1. SnGe₂SeTe₂ (P3m1, no. 156): PET-OMAD-S (machine-learned potential) lowest zone-center optical phonon frequency (negative if imaginary) 60.16 cm⁻¹
2. HfZrO4 (P-4m2), +0.5% biaxial strain in the (001) plane: DFT-PBE E(ε) − E(0) 0.978 meV atom⁻¹, mean in-plane stress (negative in compression) 2.762 GPa
3. SnGe (Pmna): DFT-PBEsol mean density of states in a window of roughly ±0.2 eV centred on EF 0.106 states/eV per atom
4. wurtzite GaN (P63mc), +2.4% biaxial strain in the (10-10) plane: PET-OMAD-S+D3(BJ) (machine-learned potential) (remark: without LO-TO splitting) ω_max(Γ) 647 cm⁻¹ [measured: unstrained GaN (P63mc): highest zone-centre phonon = 692 cm⁻¹ (300 K, inelastic x-ray scattering)]
5. GaAl₃AsSb₃ (Cm, no. 8): DFT (LDA) me* 0.06 m_0
6. Al2Cu (I4/mmm): r²SCAN+D3(BJ) calculated energy gap 0.00 eV [measured: Al2Cu (Al2Cu type, I4/mcm): band gap = 0 eV (a metal, no gap)]
7. Co₂PtNi (Cmmm, no. 65): PW91 magnetization M 1.11 μB per atom
8. WMoAgAl5 (P4/mmm): DFT-r2SCAN mean density of states in a window of roughly ±0.2 eV centred on EF 0.131 states/eV per atom
9. silicon(IV) sulfide (SiS₂) (P2₁/c, no. 14), +1.5% biaxial strain parallel to (100): revPBE+D3(BJ) lowest zone-center optical phonon frequency (negative if imaginary) 91.60 cm⁻¹
10. Li₂TaNbSe₆ (R3, no. 146): DFT-PBE mean atomic volume 22.3 A^3/atom
11. Mg₂Zn₃O₅ (I4̄m2, no. 119), uniaxially strained by +1.5% along [001]: DFT-PBEsol mean lateral strain ε_lat -0.635 %
12. Sc2GaY2N5 (I4/mmm), +1% uniaxial strain along [100], other dimensions held: DFT-PBEsol E(ε) − E(0) 1.263 meV atom⁻¹, uniaxial stress (+ tensile, − compressive) 3.333 GPa